DFT results

LAK run on MgTe (F-43m), -1% uniaxial strain along [001] finished: volume = 34.6 Å³ per atom [experiment: unstrained MgTe (P63mc): volume = 32.42 Å³/atom (diffraction)]
DFT-HSE06 run on BeZnSe2 (R3m), +3% uniaxial strain along [0001] finished: calculated smallest direct gap = 3.128 eV